{"compound": "Ir₅LiAl₄", "space_group": "P4/mmm, #123", "method": "DFT (PBEsol)", "remark": "without LO-TO splitting", "top zone-centre optical mode [cm^-1]": 530}
{"compound": "DyAu3Ga2", "space_group": "P6/mmm", "method": "HSE06 hybrid DFT", "largest atomic spin magnetic moment [Bohr magnetons]": 4.391}
{"compound": "Pt₇Pd", "space_group": "Fm3̄m, #225", "method": "PET-OMat-S (machine-learned potential)", "longitudinal wave velocity of the polycrystalline aggregate [km s⁻¹]": 3.871, "speed of sound (shear waves, polycrystal) [km s⁻¹]": 1.461, "Debye temperature from elastic constants [K]": 197.7}
{"compound": "TaP", "space_group": "Pnma, #62", "method": "LDA (VWN)", "calculated VBM–CBM gap [eV]": 0.00, "expt.": "TaP (I41md): band gap = 0 eV (metallic, no gap)"}
{"compound": "InAlN₂", "space_group": "P4̄m2, #115", "system": "under 3 GPa pressure", "method": "HSE06@PBE", "calculated VBM–CBM gap [eV]": 2.35, "expt.": "Al0.5In0.5N (alloy, wurtzite, P63mc): optical gap = 2.56 eV (film, sputtered on sapphire, degenerate n-type 10^20-10^21 cm-3, Burstein-Moss shifted)"}
{"compound": "ZnCdAl₂Cl₈", "space_group": "P1, #1", "method": "r2SCAN+D3(BJ)-ATM", "calculated minimum vertical band gap [eV]": 3.869}
{"compound": "CaIn2Sb", "space_group": "C2/m", "method": "r2SCAN meta-GGA", "remark": "doubtful: the k-mesh, or the interpolation on it, may be too coarse", "length of lattice vector a [angstrom]": 6.458, "b-axis lattice constant [angstrom]": 6.518, "unit cell dimension c [angstrom]": 5.132}
{"compound": "PdPt₂Pb₂", "space_group": "R3̄m, #166", "method": "DFT (PBEsol)", "electronic density of states near the Fermi level (within about 0.2 eV) [states/eV per atom]": 0.599}
{"compound": "Pb₃HgSn₂Te₆", "space_group": "Amm2, #38", "method": "MS-PBEl", "atomic volume [Å³ per atom]": 32.5}
{"compound": "ScPd2Zn", "space_group": "P4/mmm", "method": "PET-OMat-S (machine-learned potential)", "lowest zone-center optical phonon frequency (negative if imaginary) [cm^-1]": 100.2}
{"compound": "TaAu", "space_group": "Cmme", "method": "DFT (PBEsol)", "atomic volume [Å³ per atom]": 17.2}
{"compound": "LaCuSi", "space_group": "P63/mmc", "method": "DFT (PBEsol)", "atomic volume [Å³ per atom]": 20.7, "expt.": "volume = 21.41 Å³/atom (diffraction)"}